Simulation summary

r2SCAN predicts that CaY2Te4 (space group Fd-3m) has a density of 4.49 g/cm³, an energy above competing phases of 75 meV/atom and a cohesive energy of 4.46 eV/atom.
r2SCAN gives Ru3Dy2Ge5 (space group P4/mnc) (remark: 4f moments left out) a magnetic moment of 0.00 μB per atom.
r2SCAN, averaged at 300 K predicts that ThW2O8 (space group I-4) has a mean hole mass of 5.18 mₑ.
r2SCAN gives Pt2NdB2C (space group I4/mmm) a density of 11.89 g/cm³, an energy above competing phases of 17 meV/atom and a states at Fermi level of 0.35 per eV per atom.
optB86b-vdW predicts that Sc2CBr2 (space group R-3m) has a density of 4.40 g/cm³ and an energy above competing phases of -40 meV/atom.
VASP (PBEsol) predicts that CdTe, doped with 10^20.7 cm⁻³ P, grown at 1000 °C with anion share 1 (remark: in holes, at the solubility limit) has a log10 of the doping limit per cm³ of 18.94.
HSE06 gives ZrGeO4 (space group I41/a) a theoretical least direct gap of 5.93 eV.
PySCF (B3LYP, small basis) gives HF with TFA additive at 160 °C, 1500 Pa (remark: the pressure is the additive's, beside 1,000 Pa of HF) a helper's share of the nitride's rate of 0.97, a helper's saddle energy on oxide of 0.11 eV, a log10 of the nitride's etch rate in nm/min of -1.20 and a log10 of the selectivity for nitride of 4.69.
r2SCAN gives Ti2Ca2SrO7 (space group I4/mmm) a magnetic moment of 0.00 μB per atom.
PBE gives the (110) surface of Na2Au (space group I4/mcm) (another cut) a surface energy of 0.38 J/m².
Our DFT code (PBE) predicts that a Σ5(210) Al boundary containing Ca and Cu solutes has a boundary energy of -0.290 J/m², a work of separation of 1.73 J/m² and a segregation energy of -0.921 eV per solute.
r2SCAN predicts that interstitial H in TaMoBeB (space group Amm2) has a binding energy of one added H atom of -0.58 eV, a volume that one added H atom takes up of 2.1 Å³ and a change of the cell's net moment with one H atom added of 0.00 μB.
r2SCAN+rVV10 predicts that SnIrY2 (space group Fm-3m) has a volume of 22.9 Å³ per atom.
Our DFT code (r2SCAN) predicts that GaAs doped with beryllium (10^15.5 cm⁻³) and nitrogen (10^17.5 cm⁻³) at a growth temperature of 600 °C and an anion share of 0.5 (remark: in holes, at the solubility limit) has a log10 of the doping limit per cm³ of 12.19.
PBE gives the H2N–Si–NH–Si–H surface dimer a strain and crowding energy of 0.04 eV per dimer and an ionisation energy of 3.94 eV.
PBE gives Bi2LaBa3 (space group Immm) a formation energy of -0.74 eV per atom.
r2SCAN gives TiAcRbO4 (space group P212121) a theoretical band gap of 4.99 eV.
r2SCAN+rVV10 predicts that PdSr2O3 (space group Immm) has a theoretical band gap of 0.58 eV.
rev-vdW-DF2 predicts that 1T-TiTe2 (space group P-3m1) has a density of 6.32 g/cm³, an energy above competing phases of -39 meV/atom and a states at Fermi level of 0.52 per eV per atom. Experiment gives it a density of 6.28 g/cm³.
r2SCAN gives In3Pt2 (space group P63/mmc) a formation energy of -0.55 eV per atom.
r2SCAN predicts that VRb3O4 (space group Pmmn) has a volume of 20.2 Å³ per atom.
r2SCAN gives NaRb2NO4 (space group P21/m) a formation energy of -1.13 eV per atom.
r2SCAN predicts that Ac2GdLaO6 (space group Pm) has a theoretical band gap of 3.97 eV.
r2SCAN predicts that Si: the Si(001) surface with 1 N, 3 P and 2 H added, and 3 Si removed, structure 0bf44b has an energy from the start of 0.17 eV.
r2SCAN+rVV10 predicts that PbBiReO7 (space group R-3) has a formation energy of -1.39 eV per atom.
PBEsol predicts that strained InAs with ε = +0.8% has an energy above the binaries of 0.0 meV per atom.
HSE06+D3 predicts that YSI (space group R-3m) has a magnetic moment of 0.00 μB per atom.
PBEsol gives CsCl-type MgRh (space group Pm-3m) a volume of 14.7 Å³ per atom. Experiment gives it a volume of 14.88 Å³/atom (diffraction).
r2SCAN gives Ga5Al(BO3)6 (space group P-3) a density of 4.77 g/cm³, an energy above competing phases of 1 meV/atom and a cohesive energy of 5.98 eV/atom.
r2SCAN predicts that SnCoU (space group P-62m) has a largest atomic moment of 2.22 μB, a magnetisation of 0.42 T and a size of the spin polarisation at Fermi level of 60 %. In the lab, it shows a saturation moment per atom of 0.4033 μB.
PBE gives Th3Sb (space group Pm-3m) a density of 11.42 g/cm³, a cohesive energy of 5.77 eV/atom and a states at Fermi level of 1.74 per eV per atom.
r2SCAN predicts that SrUN2 (space group R-3m) (remark: the magnetic order is undecided) has a magnetic moment of 0.00 μB per atom.